Within PBE+D3, MgZnO2 (space group P4/mmm) is found to have a volume of 9.7 Å³ per atom. Within PBE, a neutral Zn vacancy defect in tetragonal Zn2STe (space group P-4m2) (simulation box of 32 atoms) (remark: doubtful) is found to have a net spin moment of the cell of 0.165 μB and a largest spin moment on one atom of 0.033 μB. Within LDA, CuAu-ordered GaAlAs2 (space group P-4m2) is found to have a shear modulus (Hill average) of 42.61 GPa, a Young's modulus (Hill average) of 107.7 GPa, a Poisson's ratio (Hill average) of 0.264, a longitudinal speed of sound in a polycrystal of 5.388 km/s, a transverse speed of sound in a polycrystal of 3.051 km/s and an elastic Debye temperature of 358.5 K. Neutral interstitial B in monoclinic titanium platinum silicide (Ti3PtSi4) (space group Pm) (simulation box of 32 atoms) was studied in PBE, where its density of states within about 0.4 eV of the Fermi level equals 0.522 states/eV per atom. Cu substituting for Ag in α′-Ag3In (space group Pm-3m) (1 in 24) was studied in PBEsol (remark: doubtful), where its density of states within about 0.4 eV of the Fermi level equals 0.313 states/eV per atom. rhombohedral PbSnSTe (space group R3m) was studied in PBE, where its formation energy equals -0.39 eV per atom. A sheet of Mo3ReS8 was studied in PBE, where its density of states within about 0.4 eV of the Fermi level equals 0.298 states/eV per atom. The (11-20) surface of LiGaTe2 (space group R3m) (19.8 Å film) was studied in LDA, where its electron affinity equals 5.10 eV. monoclinic NaAgLi2H8N4 (space group C2) was studied in PBEsol, where its mean electron effective mass equals 0.55 electron masses. Within mBJ, triclinic Hg2Mg3Zn3S4Se4 (space group P1) is found to have a hole mass (harmonic mean over directions) of 0.566 m_e. Within r2SCAN, trigonal GeSSe (space group P-3m1) is found to have a density of states within about 0.4 eV of the Fermi level of 0.149 states/eV per atom. H substituting for O in alpha-quartz SiO2 (space group P3121) (sublattice concentration 1/18) was studied in PBEsol, where its net spin moment of the cell equals 1 μB. A free-standing 2D crystal of rhombohedral BiSbSe3 (space group R3m) (number of layers: 2) was studied in PBE+D3(BJ), where its calculated band gap equals 0.37 eV. Within LDA, monoclinic intermetallic Ti3CuAl2(001) (space group P2/m) (film 13.6 angstroms in thickness) is found to have a net magnetic moment of 0.00 μB per atom. face-centered cubic Tc(001) (film 15.5 angstroms in thickness) was studied in PET-OMAD-S (machine-learned potential), where its surface energy equals 3.26 J/m². zinc-blende ZrC (space group F-43m) was studied in SCAN, where its calculated widest gap near the Fermi level equals 0.717 eV and its calculated gap between filled and empty levels equals 0.717 eV. Within PBEsol+D3(BJ), the (11-20) surface of trigonal magnesium cadmium zinc oxide (MgCdZn2O4) (space group P3m1) (film 5.0 angstroms in thickness) (remark: doubtful: it includes the strain energy of another functional's geometry) is found to have a surface energy of 1.41 J/m². A neutral Se-on-S antisite in Al2SeS (space group P-6m2) (32-atom cell) was studied in r²SCAN+rVV10, where its calculated widest gap near the Fermi level equals 1.443 eV and its calculated gap between filled and empty levels equals 1.443 eV. Within PBEsol, Bi substituting for Te (site 2 of 2) in Mg4S3Te (space group Pm) (1 in 4) (remark: doubtful) is found to have a net spin moment of the cell of 0.333 μB and a largest spin moment on one atom of 0.078 μB. Within PBEsol, wurtzite GaN(10-10) (space group P63mc) (film 13.8 angstroms in thickness) is found to have a surface energy of 1.78 J/m². Within MACE-MPA-0 (machine-learned potential), the neutral As self-interstitial in filled skutterudite LaOs4As12 (34-atom host supercell, chemical potentials taken from the elemental phases) is found to have a formation energy of 2.97 eV. A free-standing 2D crystal of 3R-WS2 (number of layers: 3) was studied in r²SCAN+D3(BJ), where its cleavage energy equals 0.48 J/m². dhcp Pd(10-10) (film 7.1 angstroms in thickness) was studied in RPBE, where its density of states within about 0.2 eV of the Fermi level equals 2.338 states/eV per atom. α-Ge was studied in LDA, where its volume equals 21.9 Å³ per atom. Experiment gives it a volume of 22.64 Å³/atom (298 K, diffraction). Within PBEsol, Al substituting for Sn (site 1 of 2) in rhombohedral magnesium cadmium tin oxide (MgCdSn2O6) (space group R3) (12.5% Al substitution) is found to have a lattice constant a of 5.352 Å, a lattice constant c of 14.37 Å, a mean distance from the doped site to its 6 nearest neighbours of 1.956 Å and a change in volume per atom of -2.088 %. Within r2SCAN, rhombohedral copper osmium oxide (CuOsO3) (space group R-3c) is found to have a density of states within about 0.4 eV of the Fermi level of 0.698 states/eV per atom. Within PBE, t-HfO2(100) (film 5.4 angstroms in thickness) is found to have a mean distance to the nearest neighbour of 2.062 Å, a distance between the film's outermost nuclei of 3.874 Å and a shortest distance between two atoms of 2.041 Å. triclinic yttrium tantalum niobium oxide (Y2TaNbO8) (space group P1) was studied in MACE-MPA-0 (machine-learned potential), where its shear modulus (Hill average) equals 70.83 GPa, its Young's modulus (Hill average) equals 182.7 GPa, its highest zone-centre vibration of the computed cell equals 742.7 cm⁻¹ and its energy of mixing from YNbO4 and YTaO4 in the P21 structure equals -0.133 meV/atom. Within LAK, a substitutional Si dopant in a sheet of C (3.12% Si substitution) (remark: doubtful) is found to have an ionization potential of 4.48 eV. Within PBE, CuPt-ordered InGaP2(11-20) (space group R3m) (film 4.0 angstroms in thickness) is found to have a calculated smallest direct gap of 2.052 eV. In experiments on bulk InGaP2 (CuPt-ordered, R3m), the band gap is 1.8 eV (298 K, spontaneously ordered sample, approximate value). tetragonal intermetallic Y2Al5In (space group I4/mmm) was studied in PET-MAD-S 1.6 (machine-learned potential), where its bulk modulus equals 68 GPa. The (110) surface of orthorhombic cesium lithium chloride (Cs2LiCl3) (space group Cmcm) (film 12.6 angstroms in thickness) was studied in PBE, where its ionization potential equals 5.57 eV.